DFT results

[DFT-PBE] HfZrTaNb2N5 in Imm2: DOS within ~0.2 eV of E_F = 0.391 states/eV per atom
[PBE+D3(BJ)] TiVS4 in P-3m1, on the lattice of TiSnS4 (remark: doubtful): DOS within ~0.2 eV of E_F = 0.399 states/eV per atom, spin polarization ratio near the Fermi energy = 80.11 %
[DFT-PBEsol] hcp rhodium in #194, +2.4% uniaxial deformation along [11-20], cell otherwise fixed: DOS within ~0.2 eV of E_F = 1.809 states/eV per atom, strain energy = 11.40 meV/atom, σ (uniaxial, tension positive) = 10.51 GPa
[revPBE] Co3Mn in #166, biaxially strained by -1.5% in the (0001) plane: DOS within ~0.2 eV of E_F = 1.118 states/eV per atom, Fermi-surface average of v_F = 2.909 10⁵ m/s, spin polarization ratio near the Fermi energy = -39.65 %, largest local magnetic moment (spin contribution) = 2.813 Bohr magnetons; vs experiment: unstrained Co0.75Mn0.25 (alloy, Fm-3m): ordered moment = 0.6 μB (for Co, average moment)
[WC] BHfW in #156: DOS within ~0.2 eV of E_F = 0.798 states/eV per atom, Fermi-surface average of v_F = 3.294 10⁵ m/s
[DFT (LDA)] C3Ge5 in #8, biaxially strained by +1.5% in the (001) plane: DOS within ~0.2 eV of E_F = 0.118 states/eV per atom
[DFT (LDA)] AlBNP in #156: DOS within ~0.2 eV of E_F = 0.131 states/eV per atom
[MS2] TaMoSe4, sheet: DOS within ~0.2 eV of E_F = 0.569 states/eV per atom
[DFT-PBEsol] CGe3 in #156, +4.5% shear deformation between [1-100] and [0001]: DOS within ~0.2 eV of E_F = 0.192 states/eV per atom, strain energy = 5.443 meV/atom, shear stress component = 2.256 GPa
[revTPSS] In2B2PAs3 in R3m: DOS within ~0.2 eV of E_F = 0.181 states/eV per atom
[DFT-r2SCAN] PtZnZr6 in #200: DOS within ~0.2 eV of E_F = 1.173 states/eV per atom
[DFT-r2SCAN] N4NbZr3 in #65, +3.38% shear deformation between [001] and [010]: DOS within ~0.2 eV of E_F = 0.367 states/eV per atom